Computed values

HSE gives InAl3P2As2 in Pmm2, orthorhombic (using the GaAl3P2As2 cell parameters) a theoretical band gap of 1.9 eV.

HLE17 gives Ba2HfZrO6 in P4/mmm a theoretical band gap of 3.8 eV.

HSE predicts that Ti6InSb2 in P-62m, hexagonal has a theoretical band gap of 0.0 eV.

GGA-PBEsol predicts that La2AgMg in Amm2, orthorhombic has a theoretical band gap of 0.0 eV.

PBE0-1/3 predicts that AuPSe4 in P-1, triclinic has a theoretical band gap of 2.8 eV.

LDA (VWN) predicts that NbTe2 in R3m, rhombohedral has a theoretical band gap of 0.0 eV. As measured, NbTe2 (C2/m) has a band gap of 0 eV (a metal, no gap).

B3PW91 gives InGaN2 in P-4m2 (at 20 GPa) a theoretical band gap of 2.2 eV. In the lab, In0.5Ga0.5N (alloy, wurtzite, P63mc) shows a band gap of 1.75 eV (film, 295 K, optical absorption).

r²SCAN predicts that Ce3SnO8 in Pm-3m, cubic has a theoretical band gap of 1.3 eV.

PBE0 gives ZrS2 in R-3m, rhombohedral (ε_biax = +1% in the (0001) plane) a theoretical band gap of 2.3 eV. Experiment gives unstrained ZrS2 (P-3m1) a band gap of 1.7 eV.

LAK gives CdZn5STe3Se2 in Cm a theoretical band gap of 1.5 eV.

PBEsol+D3(BJ) gives CdSiN2 in I-42d, tetragonal (external pressure of 2 GPa) a theoretical band gap of 1.8 eV.

HSE predicts that ZrTi2Pt3Si3 in P3m1, trigonal (ε_biax = +1% in the (0001) plane) has a theoretical band gap of 1.7 eV.

HSE gives FrK4Br5 in Immm, orthorhombic (uniaxially strained by +2.4% along [010]) a theoretical band gap of 5.3 eV.

rVV10 predicts that ZrTiTe4 in P2/m has a theoretical band gap of 0.0 eV.

HSE gives Al3NP2 in P63mc, hexagonal a theoretical band gap of 0.9 eV.

HSE gives CaTiF6 in Fm-3m a theoretical band gap of 7.1 eV.